DFT results

According to r2SCAN+D3(BJ), InTaSe4 (space group #187) (under 1 GPa) has a lattice constant a of 3.533 Å, a lattice constant c of 12.79 Å, a density of 7.347 g/cm³, a mean distance to the nearest neighbour of 2.664 Å, a shortest distance from Se to its first shell of neighbours of 2.615 Å and a longest distance from Se to its first shell of neighbours of 2.713 Å. At the DFT-PBE level, Sc4InN5 (space group R-3m) (-3% biaxial strain in the (0001) plane) shows a lattice constant a of 3.134 Å, a lattice constant c of 39.83 Å, a density of 5.363 g/cm³, a mean distance to the nearest neighbour of 2.233 Å, a shortest distance from In to its first shell of neighbours of 2.296 Å and a longest distance from In to its first shell of neighbours of 2.296 Å. At the DFT-PBEsol level, Hg2PF (space group #160) shows a lattice constant a of 4.218 Å, a lattice constant c of 18.00 Å, a density of 8.105 g/cm³, a mean distance to the nearest neighbour of 2.456 Å, a shortest distance from P to its first shell of neighbours of 2.434 Å and a longest distance from P to its first shell of neighbours of 2.453 Å. According to PBE+D3(BJ), HfTe2 (space group P-3m1) has a lattice constant a of 3.879 Å, a lattice constant c of 6.537 Å, a density of 8.454 g/cm³, a mean distance to the nearest neighbour of 2.869 Å, a shortest distance from Hf to its first shell of neighbours of 2.869 Å and a longest distance from Hf to its first shell of neighbours of 2.869 Å. In experiments on HfTe2 (P-3m1), a = 3.951, c = 6.658 Å. At the DFT-PBEsol level, TiTaW2 (space group #35) shows a lattice constant a of 3.176 Å, a lattice constant b of 4.537 Å, a lattice constant c of 9.010 Å, a density of 15.26 g/cm³ and a mean distance to the nearest neighbour of 2.717 Å. At the DFT-PBEsol level, β-trisilicon tetranitride (uniaxially strained by +2% along [0001]) shows a lattice constant a of 7.598 Å, a lattice constant c of 2.969 Å, a density of 3.138 g/cm³, a mean distance to the nearest neighbour of 1.737 Å, a shortest distance from Si to its first shell of neighbours of 1.734 Å and a longest distance from Si to its first shell of neighbours of 1.755 Å. Experiment gives unstrained Si3N4 (β, P63/m) a = 7.608, c = 2.91 Å and a density of 3.1 g/cm³ (ceramic, hot-pressed). According to DFT-PBE, SnCSi6 (space group #111) (uniaxially strained by +0.75% along [001]) has a lattice constant a of 5.368 Å, a lattice constant c of 5.296 Å, a density of 3.256 g/cm³, a mean distance to the nearest neighbour of 2.179 Å, a shortest distance from C to its first shell of neighbours of 2.030 Å and a longest distance from C to its first shell of neighbours of 2.030 Å. At the DFT-PBE level, ordered Sn0.125Si0.375Ge0.5 (space group #156) shows a lattice constant a of 4.053 Å, a lattice constant c of 13.38 Å, a density of 4.304 g/cm³ and a mean distance to the nearest neighbour of 2.454 Å. At the DFT-PBE level, ceria (ceric oxide) shows a lattice constant a of 5.464 Å, a density of 7.009 g/cm³, a mean distance to the nearest neighbour of 2.366 Å, a shortest distance from Ce to its first shell of neighbours of 2.366 Å and a longest distance from Ce to its first shell of neighbours of 2.366 Å. Experiment gives it a = 5.41 Å (fluorite, X-ray diffraction) and a density of 7.3 g/cm³ (given as specific gravity). At the DFT-PBE level, fcc Ir (space group Fm-3m) shows a lattice constant a of 3.866 Å, a density of 22.10 g/cm³ and a mean distance to the nearest neighbour of 2.733 Å. Experimentally, it has a = 3.839 Å (293 K) and a density of 22.5 g/cm³ (fcc, 293 K). According to DFT-PBE, InGaAlP3 (space group #44) ((001) in-plane biaxial strain of -1.5%) has a lattice constant a of 3.930 Å, a lattice constant b of 3.936 Å, a lattice constant c of 17.24 Å, a density of 3.791 g/cm³, a mean distance to the nearest neighbour of 2.409 Å and a shortest distance from Al to its first shell of neighbours of 2.378 Å. According to DFT-PBE, W3MoGeSi7 (space group #107) has a lattice constant a of 4.589 Å, a lattice constant c of 15.84 Å, a density of 9.125 g/cm³ and a mean distance to the nearest neighbour of 2.613 Å. According to PBE+U, TbFe2SnO6 (space group #38) has a lattice constant a of 3.672 Å, a lattice constant b of 7.579 Å and a lattice constant c of 9.547 Å. According to DFT-PBEsol, monoclinic nickel diphosphide (space group #15) ((100) in-plane biaxial strain of +1.6%) has a lattice constant a of 6.251 Å, a lattice constant b of 5.655 Å, a lattice constant c of 5.667 Å, a density of 4.619 g/cm³, a mean distance to the nearest neighbour of 2.210 Å and a shortest distance from P to its first shell of neighbours of 2.210 Å. In experiments on NiP2 (C2/c), a = 6.374, b = 5.616, c = 5.629 Å (single crystal, 100 K, single-crystal X-ray diffraction, on the paper's own axes). In experiments on unstrained NiP2 (C2/c), the density is 4.576 g/cm³ (x-ray). At the DFT-r2SCAN level, SnGe5Si2 (space group P3m1) (P3m1 order with 40% unlike pairs) shows a lattice constant a of 4.031 Å, a lattice constant c of 13.31 Å, a density of 4.770 g/cm³ and a mean distance to the nearest neighbour of 2.444 Å. According to DFT-PBEsol, HfTiIr2Si4 (space group #6) ((001) in-plane biaxial strain of -1%) has a lattice constant a of 4.640 Å, a lattice constant b of 3.826 Å, a lattice constant c of 6.483 Å, a density of 10.43 g/cm³, a mean distance to the nearest neighbour of 2.404 Å and a shortest distance from Si to its first shell of neighbours of 2.374 Å. At the PBE+U level, CaCo3Pt4O12 (space group #204) shows a lattice constant a of 7.625 Å. At the DFT-PBEsol level, MgCo3Ni3Sn6 (space group #35) ((001) in-plane biaxial strain of +1.6%) shows a lattice constant a of 5.381 Å, a lattice constant b of 9.306 Å, a lattice constant c of 8.376 Å, a density of 8.625 g/cm³, a mean distance to the nearest neighbour of 2.635 Å and a shortest distance from Ni to its first shell of neighbours of 2.595 Å. According to DFT-PBEsol, Co6ZrSiGe5 (space group #183) ((0001) in-plane biaxial strain of +1.5%) has a lattice constant a of 5.038 Å, a lattice constant c of 7.615 Å, a density of 8.293 g/cm³, a mean distance to the nearest neighbour of 2.411 Å, a shortest distance from Ge to its first shell of neighbours of 2.389 Å and a longest distance from Ge to its first shell of neighbours of 2.625 Å. According to DFT-PBEsol, cubic vanadium(IV) carbide (under 20 GPa) has a lattice constant a of 4.042 Å, a density of 6.333 g/cm³, a mean distance to the nearest neighbour of 2.021 Å, a shortest distance from C to its first shell of neighbours of 2.021 Å, a longest distance from C to its first shell of neighbours of 2.021 Å and a change in volume of -5.302 %. In experiments on VC (B1, Fm-3m) at ambient pressure, a = 4.165 Å. In experiments on VC (Fm-3m) at ambient pressure, the density is 5700 kg/m³. At the PBE+D3(BJ) level, TaMo3S6Se2 (space group #6) ((001) in-plane biaxial strain of +1%) shows a lattice constant a of 5.630 Å, a lattice constant b of 3.252 Å, a lattice constant c of 12.16 Å, a density of 6.109 g/cm³, a mean distance to the nearest neighbour of 2.439 Å and a shortest distance from S to its first shell of neighbours of 2.410 Å. According to PBE+U, Gd4Os7Ge6 (space group #229) has a lattice constant a of 8.430 Å. According to PBE+U, EuGa2Te4 (space group #66) has a lattice constant a of 6.812 Å, a lattice constant b of 11.76 Å and a lattice constant c of 11.83 Å. At the DFT-PBE level, LuNiAl4 (space group #63) shows a lattice constant a of 4.027 Å, a lattice constant b of 15.15 Å and a lattice constant c of 6.638 Å. At the DFT-PBEsol level, Pd2Ni2GeSi3 (space group Pm) (-1% biaxial strain in the (001) plane) shows a lattice constant a of 5.340 Å, a lattice constant b of 3.371 Å, a lattice constant c of 5.972 Å, a density of 7.524 g/cm³, a mean distance to the nearest neighbour of 2.340 Å and a shortest distance from Ge to its first shell of neighbours of 2.325 Å. According to DFT-PBEsol, KMgLuH6 (space group #156) has a lattice constant a of 5.269 Å, a lattice constant c of 3.741 Å, a density of 4.512 g/cm³ and a mean distance to the nearest neighbour of 2.010 Å. According to DFT (LDA), HfNi12Ga3 (space group #123) ((001) in-plane biaxial strain of +2%) has a lattice constant a of 3.624 Å, a lattice constant c of 13.54 Å, a density of 10.20 g/cm³, a mean distance to the nearest neighbour of 2.461 Å, a shortest distance from Ni to its first shell of neighbours of 2.442 Å and a longest distance from Ni to its first shell of neighbours of 2.569 Å. According to PBE+U, Rb4CoGe2O7 (space group #2) has a lattice constant a of 6.502 Å, a lattice constant b of 7.352 Å and a lattice constant c of 7.431 Å. At the DFT (LDA) level, InScO3 (space group P63/mmc) shows a lattice constant a of 3.404 Å, a lattice constant c of 12.40 Å, a density of 5.547 g/cm³ and a mean distance to the nearest neighbour of 2.064 Å. At the DFT-PBEsol level, ordered CdSe0.5Te0.5 (space group #156) ((0001) in-plane biaxial strain of -1.5%) shows a lattice constant a of 4.367 Å, a lattice constant c of 7.349 Å, a density of 5.902 g/cm³, a mean distance to the nearest neighbour of 2.662 Å, a shortest distance from Se to its first shell of neighbours of 2.621 Å and a longest distance from Se to its first shell of neighbours of 2.654 Å. At the DFT-PBEsol level, Ga2AlN3 (space group #156) shows a lattice constant a of 3.158 Å, a lattice constant c of 15.37 Å, a density of 5.215 g/cm³, a mean distance to the nearest neighbour of 1.920 Å, a shortest distance from N to its first shell of neighbours of 1.896 Å and a longest distance from N to its first shell of neighbours of 1.961 Å. At the PBE+U level, NaMn2BiO4 (space group #129) shows a lattice constant a of 7.728 Å and a lattice constant c of 4.390 Å.